DFT results

Calculations on SnNiCu₂ in No. 216 with hybrid DFT (HSE06) yield a volume of 13.7 Å³ per atom. As measured, SnNiCu2 (Fm-3m) has a volume of 13.26 Å³/atom (diffraction). With DFT (PBEsol), we obtain for Sr4Ag3As3I2 in R3m a net magnetic moment of 0.00 μB per atom. With DFT (r2SCAN), we obtain for TmLuO₄ in No. 11 (remark: 4f moments left out) a net magnetic moment of 0.00 μB per atom. Calculations on In₄Ni₄LaNa in No. 10 with DFT (PBEsol) yield a formation energy of -0.20 eV per atom. With DFT (r2SCAN), we obtain for CuSr₆Ba₂₃O₃₀ in No. 1 a formation energy of -2.70 eV per atom. With DFT (r2SCAN), we obtain for Al₂Ti₈SbN₄ in No. 25 a formation energy of -1.22 eV per atom. Calculations on Sc₂Mg₃O₆ in No. 12 (ion: Cu, by: interstitial, directions: 1) with HSE06 (on a learned potential's structures, which DFT didn't relax again where its forces were small, with any size correction from that potential's own relaxations, and in HSE06's lattice) (remark: here with no correction for the supercell's size) yield a migration barrier for interstitial Cu along the easiest path, by HSE06 of 4.77 eV. With DFT (r2SCAN), we obtain for a neutral scandium vacancy defect in Pt₁₁TcSc₄ in No. 139 a change of the net moment by a vacancy of 1.2 μB. With hybrid DFT (HSE06), we obtain for ThCuCsTe₃ in No. 63 a calculated least direct gap of 1.81 eV and a calculated band gap with spin-orbit coupling of 1.54 eV. With optB88-vdW, we obtain for ZnPdTi₆ in No. 200 a density of 5.97 g/cm³, an energy above competing phases of 5 meV/atom and a states at Fermi level of 1.45 per eV per atom. Calculations on the (101) lithium cuprate surface in No. 71 with r²SCAN+U yield a surface energy of 0.63 J/m². Calculations on V₃CrFe₂O₁₂ in No. 2 with r²SCAN+U yield a largest atomic moment of 3.95 μB, a magnetisation of 0.00 T and a lead of parallel spins over the best other order of -14 meV per magnetic atom. With r²SCAN+rVV10, we obtain for Li3Al5Te8 in P1 a volume of 29.6 Å³ per atom. With G0W0 with spin-orbit coupling, we obtain for wurtzite aluminum arsenide in No. 186 a calculated band gap of 2.66 eV. As measured, AlAs (zinc blende, F-43m) has a band gap of 2.2 eV (300 K). Calculations on InPt in No. 198 with DFT (r2SCAN) yield a formation energy of -0.53 eV per atom. With DFT (r2SCAN), we obtain for the (0001) Ti₂HfC₂ surface in No. 164 a surface energy of 1.75 J/m². Calculations on Mo₃NaSe₃ in No. 62 with r²SCAN+rVV10 yield a bulk modulus of 43 GPa. Calculations on V₃Al₂CuAg₂O₁₂ in No. 15 with hybrid DFT (HSE06) yield a calculated band gap of 2.04 eV. With DFT (r2SCAN), we obtain for AlNb₃Hf₂GeSi₂ in No. 62 a density of 8.59 g/cm³, an energy above competing phases of 28 meV/atom, a cohesive energy of 6.14 eV/atom and a states at Fermi level of 0.25 per eV per atom. Calculations on orthorhombic La4310 in No. 64 with DFT (r2SCAN) (remark: the magnetic order is undecided) yield a largest atomic moment of 1.30 μB, a magnetisation of 0.23 T, a size of the spin polarisation at Fermi level of 100 % and a lead of parallel spins over the best other order of 0.0 meV per magnetic atom. With DFT (r2SCAN), we obtain for TiAl3 in R-3m a formation energy of -0.15 eV per atom. Experimentally, TiAl3 (I4/mmm) has a formation enthalpy of -35 kcal/mol (298 K). With r²SCAN, against HSE06's band edges, we obtain for interstitial H in In3Al5O12 in Ia-3d a formation energy of interstitial H⁺ at the valence-band top, from H2 gas of -1.91 eV. With r²SCAN+rVV10, we obtain for InCuBaS₃ in No. 31 a shear modulus of 15 GPa and a Young's modulus of 41 GPa. Calculations on Au3Ti7N5 in P3m1 with DFT (r2SCAN) yield a net magnetic moment of 0.00 μB per atom.